Computed values

- cubic Laves phase Cr$_2$Nb: HISS (remark: without LO-TO splitting) highest phonon wavenumber at q = 0 (without LO–TO splitting) 419 cm-1
- Al$_3$CuAg$_2$ [Pm, no. 6]: r²SCAN+D3(BJ)-ATM D(E) averaged from about 0.2 eV below to about 0.2 eV above E$_F$ 0.291 states/eV per atom
- In$_2$MgGeN$_4$ [I$\bar{4}$2m, no. 121], -0.5% biaxial strain in the (100) plane: RS-DDH computed energy gap 2.1 eV
- Cd$_2$Fe [Cmcm, no. 63], on the lattice of FeZn2: HSE06 hybrid DFT computed energy gap 0.0 eV
- luzonite-type Ga$_3$InN$_4$, +1% uniaxial strain along [110]: HSE06 hybrid DFT computed energy gap 2.1 eV; vs lab value: Ga3InN4 (alloy, P63mc): band gap = 2.55 eV (film, 105 nm, 295 K, optical transmission)
- Zr$_2$Se [P$\bar{3}$m1, no. 164], on the lattice of Zr2S: DFT (PBEsol) (remark: without LO-TO splitting) highest phonon wavenumber at q = 0 (without LO–TO splitting) 286 cm-1
- IBr [Cmcm, no. 63], on the lattice of ICl: PET-OMat-S+D3(BJ) (machine-learned potential) (remark: doubtful: it relaxed to a cell whose proportions differ from the given one's by over 8%) lowest q = 0 optical phonon frequency ν$_{opt}$ (minus sign if imaginary) 44.48 cm-1
- Ga$_2$Cu$_2$Se$_3$S [C2, no. 5]: r²SCAN+D3(BJ)-ATM conduction-band effective mass 0.11 mₑ